[TPSS] InGaNSb [R3m] (remark: doubtful: it includes the strain energy of another functional's geometry): formation energy from the elements = 0.15 eV atom⁻¹
[GGA-PBEsol] MoHfTaC₃ [No. 156]: formation energy from the elements = -0.56 eV atom⁻¹
[GGA-PBE] CoMnZr₂Se₂ [No. 160], -3% biaxial strain in the (0001) plane (remark: doubtful): DOS within ~0.2 eV of E_F = 0.044 states/eV per atom
[GGA-PBEsol] tetrataenite (FeNi): magnetic moment per atom = 1.58 μ_B/atom; vs lab value: Fe0.5Ni0.5 (alloy, Fm-3m): saturation moment per atom = 1.69 μB (experimental value quoted from Swartzendruber et al.)
[r²SCAN] iron(III) tantalate [No. 13]: magnetic moment per atom = 0.83 μ_B/atom
[PET-OMat-S+D3(BJ) (machine-learned potential)] Al2PAs [Cm]: Voigt–Reuss–Hill shear modulus = 42.48 GPa, Young's modulus (Voigt–Reuss–Hill average) = 108.5 GPa, Poisson's ratio (Voigt–Reuss–Hill average) = 0.278, empirical-model Hv = 6.414 GPa, longitudinal acoustic velocity (polycrystalline average) = 6.678 km/s, S-wave velocity of the polycrystalline material = 3.706 km/s
[r2SCAN+D3(BJ)-ATM] rhombohedral TaBiBa₂O₆: mean atomic volume = 15.7 Å^3/atom
[GGA-PBE] Cu6SnGa [Pmm2] (remark: doubtful: it includes the strain energy of another functional's geometry): formation energy from the elements = -0.02 eV atom⁻¹
[GGA-PBE] InAuCs₂Cl₆ [No. 31], at 4 GPa: mean atomic volume = 27.1 Å^3/atom
[GGA-PBE] molybdenum diselenide, atomically thin sheet: EA = 3.87 eV
[GGA-PBE] ordered Ti₀.₅Hf₀.₅C [No. 186]: computed energy band gap = 0.60 eV
[GGA-PBE] titanium disulfide, atomically thin sheet, on the lattice of HfS2: EA = 5.71 eV
[GGA-PBE] hexagonal tungsten carbide, -1.5% biaxial strain in the (0001) plane: DOS within ~0.2 eV of E_F = 0.132 states/eV per atom, strain energy per atom = 13.48 meV/atom, direction-averaged in-plane stress σ_ip (positive for tension) = -13.87 GPa
[GGA-PBEsol] fcc copper: S-wave velocity of the polycrystalline material = 2.511 km/s, Θ_D (elastic) = 373.5 K; vs lab value: transverse speed of sound = 2245 m/s (polycrystal, unstressed, polarized perpendicular to later stress axis, EMAR), Debye temperature = 315 K (3-layer polytype, calorimetric, Debye curve fitted where Cm = half of 3R)
[RPBE] Ru₄HfSrSi₄ [No. 12], +1.6% biaxial strain in the (010) plane, other dimensions held: DOS within ~0.2 eV of E_F = 0.492 states/eV per atom
[PET-MAD-S 1.6 (machine-learned potential)] B1 lead selenide (remark: without LO-TO splitting): top zone-centre optical mode = 45 cm⁻¹; vs lab value: zone-centre TO phonon = 44 cm⁻¹ (NaCl type, 77 K)
[LDA] SbI3, sheet, -0.8% biaxial strain in its plane: strain energy per atom = 0.565 meV/atom, average in-plane stress (tensile positive) = -0.212 N/m
[HSE06] CaHgPbSe3 [P-6]: computed min. direct gap = 1.065 eV
[PET-OMat-S (machine-learned potential)] A15 Mo3Os [Pm-3n], +2.4% biaxial strain in the (001) plane, other dimensions held: strain energy per atom = 33.45 meV/atom, direction-averaged in-plane stress σ_ip (positive for tension) = 13.71 GPa
[PET-MAD-S 1.6 (machine-learned potential)] HfMo2N3 [P-6m2], +2.4% biaxial strain in the (0001) plane: strain energy per atom = 15.71 meV/atom, direction-averaged in-plane stress σ_ip (positive for tension) = 9.537 GPa
[rSCAN] Cd₃Y [No. 225], at 3 GPa: DOS within ~0.2 eV of E_F = 0.293 states/eV per atom, Fermi-surface average of v_F = 9.163 10⁵ m/s
[HSE06@PBE] orthorhombic perovskite potassium niobate, started as Pm: computed min. direct gap = 4.915 eV
[GGA-PBEsol] Al₂Ta₃Ti₃C₄ [No. 164]: c33 = 331.6 GPa, c44 = 156.3 GPa
[r2SCAN+rVV10] ordered Mg₀.₅Zn₀.₅O [No. 99]: computed energy band gap = 0.15 eV; vs lab value: Mg0.5Zn0.5O (alloy): band gap = 4.5 eV (film)